Simulation summary

TiSn3S5Se3 in Pm / MACE-MPA-0+D3(BJ) (machine-learned potential) / formation enthalpy -0.7 eV/atom
ZrMoO5 in Pm, -1% biaxial strain in the (010) plane / PBE0@PBE / computed bandgap 2.9 eV
HfGeO4 in Cmmm, +3% isotropic strain within the (001) plane / SevenNet-l3i5 (machine-learned potential) / lowest zone-center optical phonon frequency (negative if imaginary) 138.3 cm-1
Na2HPO4 in P21, +1% [010] uniaxial strain / r²SCAN / maximum distance from Na to its first-shell neighbors 2.774 Å
beta-Si3N4 in P63/m, -0.5% biaxial strain in the (0001) plane / PBEsol / cell parameter a 7.589 Å / cell length c 2.917 Å / density 3.202 g cm⁻³ / ⟨d_NN⟩ 1.731 Å / minimum distance from Si to its nearest neighbors 1.727 Å / maximum distance from Si to its first-shell neighbors 1.738 Å [observed: unstrained Si3N4 (P63/m): a = 7.607, c = 2.911 Å; unstrained Si3N4 (β, P63/m): density = 3170 kg/m³]
B2 NiAl in Pm-3m, +1.6% biaxial strain in the (110) plane / PBEsol / lowest zone-center optical phonon frequency (negative if imaginary) 272.1 cm-1
Zr2N2S in P63/mmc, +2.25% shear strain between [1-100] and [11-20] / LDA (remark: without LO-TO splitting) / highest Γ-point phonon frequency 643 cm-1
Hg2CdSTe2 in Imm2 / TASK / effective mass of electrons 0.05 m0
SrTe2 in Pa-3 / PBE / B_0 25 GPa
ZrTi2GeO8 in P2, uniaxial [010] strain of +3%, laterally clamped / LDA / computed bandgap 2.6 eV
ordered CdSn0.5Ge0.5O3 in R3, at 4 gigapascals / LDA (remark: doubtful) / cell volume per atom 11 A^3/atom
half-Heusler TiPtGe in F-43m / PBE / ε(0) 25